Simulation summary

When Fe2Pt5Ni3 (P4/mmm) is calculated with PBEsol, the magnetization M is 0.94 μ_B/atom.
When a (100) film of RhCo2Pt (about 7 Å thick, with Al for the outermost Co) is calculated with PBEsol, the magnetization M is 0.53 μ_B/atom.
In the lab, GaNiFe2 (F-43m) shows a saturation moment per atom of 1.222 μB (inverse Heusler, Hg2CuTi type, SQUID magnetometry). We ran N12 on GaNiFe₂ (F4̄3m, cubic) and found that its magnetization M is 1.17 μ_B/atom.
When a Co₃Si(010) slab (Cmcm, orthorhombic) (slab thickness = 3.7 Å) is calculated with HSE06 (remark: doubtful: the cells may be in different spin or electronic states, so their differences needn't come from the stated change), the magnetization M is 1.24 μ_B/atom.
We ran r2SCAN+rVV10 on MnAsS₄ (C2/m, monoclinic) and found that its magnetization M is 0.37 μ_B/atom.
We ran r2SCAN+D3(BJ) on a two-dimensional (2D) nanosheet of V₃WSe₈ (Cm, monoclinic) (1 layer thick) and found that its magnetization M is 0.24 μ_B/atom.
When CrLiGe₂O₆ (C2/c, monoclinic) is calculated with LDA+U, the magnetization M is 0.30 μ_B/atom.
We ran PBEsol on the (110) surface of Zr4MnRh3 (P4/mmm) (6.8 Å film) and found that its magnetization M is 0.20 μ_B/atom.
When a LuGdO₃(001) slab (Pnma, orthorhombic) (slab thickness = 11.2 Å) is calculated with HISS, the magnetization M is 1.40 μ_B/atom.
When FePt4 (I4/m) is calculated with PBEsol+SOC, the magnetization M is 0.76 μ_B/atom.
We ran HSE06 on a (110) thin film of ordered MgZr₀.₅Ti₀.₅ (t ≈ 8 Å, outermost Mg atoms replaced with Li) and found that its magnetization M is 0.38 μ_B/atom.
We ran HISS on the (110) surface of Fe5Co3PdNi (P4mm) (7.6 Å film) and found that its magnetization M is 2.28 μ_B/atom.
We ran r2SCAN+rVV10 on Cd₂Re₃Mn₃Ge₄ (Cmmm, orthorhombic) and found that its magnetization M is 0.86 μ_B/atom.
When Fe0.333Co0.333Ni0.333 (alloy, Fm-3m) is measured, the saturation moment per atom is 1.702 μB (5 K, SQUID magnetometry). We ran r2SCAN on NiCoFe (Pnma, orthorhombic) and found that its magnetization M is 1.75 μ_B/atom.
When CuMgP2O7 (C2/c) is calculated with PBEsol, the magnetization M is 0.09 μ_B/atom.
When the (100) surface of Pb2FeTaO6 (I4/m) (5.6 Å film) is calculated with LDA+U+SOC (remark: not the ground state), the magnetization M is 0.50 μ_B/atom.
When BaPdMnGa (Cm) is calculated with HSE06, the magnetization M is 1.02 μ_B/atom.
When a FeScC₂(100) slab (P4/nmm, tetragonal) (slab thickness = 6.6 Å) is calculated with r2SCAN, the magnetization M is 0.58 μ_B/atom.
We ran HSE06+D3(BJ) on a sheet of VPt2S3Se3 (Cm) (1 layer) and found that its magnetization M is 0.11 μ_B/atom.
We ran HSE12s on an Ir₂Fe(100) slab (C2/m, monoclinic) (slab thickness = 9.3 Å) (remark: not the ground state) and found that its magnetization M is 1.54 μ_B/atom.
When Mn2HfWO8 (Cmmm) is calculated with PBEsol+SOC (remark: not the ground state), the magnetization M is 0.67 μ_B/atom.
We ran HSEsol on a two-dimensional (2D) nanosheet of VHfS₂Se₂ (Cm, monoclinic) (2-layer) and found that its magnetization M is 0.19 μ_B/atom.
When a GaMn₂Ge(110) slab (I4mm, tetragonal) (slab thickness = 7.7 Å) is calculated with r2SCAN, the magnetization M is 1.81 μ_B/atom.
When a NiPt₂Fe(100) slab (I4̄m2, tetragonal) (slab thickness = 9.3 Å) is calculated with PBEsol, the magnetization M is 1.12 μ_B/atom.